Within r2SCAN+D3(BJ), C16H22Br6F2N2Sn (P-1) (remark: doubtful: the cell isn't fully relaxed) is found to have a theoretical band gap of 2.50 eV. Measurements on it find an optical gap of 2.58 eV.